Simulation summary

PdF2-type magnesium fluoride by HSE06 => computed band gap 9.33 eV; vs experiment: MgF2 (P42/mnm): optical gap = 11.8 eV (single crystal)
β-manganese pyrovanadate by PBEsol => largest spin moment on one atom 3.700 μB; vs experiment: Mn2V2O7 (alpha, triclinic, P-1): ordered moment = 5.19 μB (single crystal, for Mn, 4 K, single-crystal neutron diffraction refinement)
Ag1 Cs2 I6 Lu1 (space group Fm-3m, no. 225) by HSE06@PBE => computed band gap 3.18 eV
Al1 In1 N5 Sc3 (space group R3m, no. 160) by PET-OMat-S (machine-learned potential) (remark: without LO-TO splitting) => highest zone-center phonon 665 cm⁻¹